γ-LiFeO2: calculated and measured properties

Lattice constant c
- calculated, r2SCAN: 8.554 Å
- experiment: 8.746 Å (powder, 295 K, time-of-flight neutron diffraction)
- experiment: 8.759 Å (tetragonal α-LiFeO2 structure)

Lattice constant a
- calculated, r2SCAN: 4.076 Å
- experiment: 4.057 Å (LiFeO2 type)
- experiment: 4.049 Å (tetragonal)